Benchmark for K2PtF6 (P-3m1)

Volume
- calculated, vdW-DF-cx: 14.99 Å³/atom
- calculated, r2SCAN+rVV10: 14.16 Å³/atom
- calculated, MACE-MPA-0 (machine-learned potential): 16.38 Å³/atom
- calculated, PET-MAD-S 1.6 (machine-learned potential): 14.61 Å³/atom
- calculated, SevenNet-0 (machine-learned potential): 15.85 Å³/atom
- calculated, optB88-vdW: 14.33 Å³/atom
- calculated, HSE06: 15.46 Å³/atom
- calculated, LDA: 13.2 Å³/atom
- calculated, PET-MAD-S 1.6+D3(BJ) (machine-learned potential): 14.28 Å³/atom
- calculated, SCAN: 14.34 Å³/atom
- calculated, PBE: 16.08 Å³/atom
- calculated, rev-vdW-DF2: 14.97 Å³/atom
- calculated, PBEsol: 14.8 Å³/atom
- calculated, r2SCAN: 14.65 Å³/atom
- lab: 14.81 Å³/atom (diffraction)

Lattice constant a
- calculated, r2SCAN: 5.773 Å
- calculated, PBE: 5.9 Å
- calculated, PBEsol: 5.782 Å
- lab: 5.76 Å (trigonal)

Lattice constant c
- calculated, PBE: 4.775 Å
- calculated, PBEsol: 4.602 Å
- lab: 4.64 Å (trigonal)
- lab: 4.635 Å (298 K, powder X-ray diffraction)